DFT results

Compound	Space group	Case	Functional	Heat of formation [eV per atom]	lab value
LiNiFeV2O8	P1, triclinic	-	r²SCAN+U	-2.1	-
Cs2Te2	Pbam, orthorhombic	-	r²SCAN+rVV10	-1.1	-
ordered PbTe0.5Se0.5	Pm, monoclinic	-	r²SCAN+rVV10	-0.5	-
YbScIr4	F-43m, cubic	-	r²SCAN	-0.8	-
CaMg2FeH8	P-3m1, trigonal	-	r²SCAN	-0.4	-
Mg2Cr(PO4)2	P-1, triclinic	-	r²SCAN+U	-2.7	-
U4BN3	R-3m, rhombohedral	-	r²SCAN	-1.0	-
Zr2Al3C4	P63/mmc, hexagonal	-	r²SCAN	-0.6	-
Cs2MnF3	C2/m, monoclinic	-	r²SCAN+U	-2.5	-
K4Ta6O17	Cmmm, orthorhombic	-	r²SCAN	-2.9	-
Na4FeO3	Cm	-	r²SCAN	-1.4	Na4FeO3 (Cc): formation enthalpy = -1206 kJ/mol (298 K, acid solution calorimetry)
Mg(BF4)2	P21	-	r²SCAN	-3.3	-
NiSe4S2Br2	P-1	-	r²SCAN+rVV10	-0.1	-
SrMgTiO4	C2/m, monoclinic	-	r²SCAN	-3.2	-
Zn2FeRuO6	R3, rhombohedral	-	r²SCAN+U	-1.5	-
distrontium titanate	P21/c, monoclinic	-	r²SCANh	-3.3	Sr2TiO4 (tetragonal, I4/mmm): formation enthalpy = -2287.8 kJ/mol, or -3.3874 eV/atom (298 K)
Mg3NiO4	I4/mmm, tetragonal	-	r²SCAN+U+rVV10	-2.6	-
Ni6GaGe	P-6m2	-	r²SCAN+rVV10	-0.3	-
sodium triborate	Cc, monoclinic	-	r²SCAN	-2.5	Na2B6O10 (phase not stated): formation enthalpy = -1094.7 kcal/mol (polycrystal, 298 K, solution calorimetry)
Cr2VMoO8	Immm	-	r²SCAN+U	-2.2	-
BeB2O4	C2/c, monoclinic	-	r²SCAN+rVV10	-2.7	-
Y3Mg2H4	I4/mmm, tetragonal	-	r²SCAN	-0.6	-
Cd2Mn3O8	C2/m	-	PBEsol	-1.6	-
KAtF6	Fm-3m, cubic	-	PBE0	-2.1	-
LiMnVO4	Imma, orthorhombic	-	r²SCAN+rVV10	-2.5	-
ordered BiOI0.5Br0.5	P4/nmm, tetragonal	-	HSE06+D3	-1.1	-
Rb3Lu2Br9	P-3m1, trigonal	-	PBE	-1.8	-
Hf2Pd2In	P42/mnm, tetragonal	spin polarization neglected	r²SCAN	-0.7	-
AlMoO3	R-3, rhombohedral	-	r²SCAN+U+rVV10	-2.7	-
NbCuSiH	P4/nmm, tetragonal	-	r²SCAN	-0.2	-
KCu3S2	P-3m1	-	PBE	-0.5	-
MgTaRu2	Fm-3m, cubic	-	PBE	-0.3	-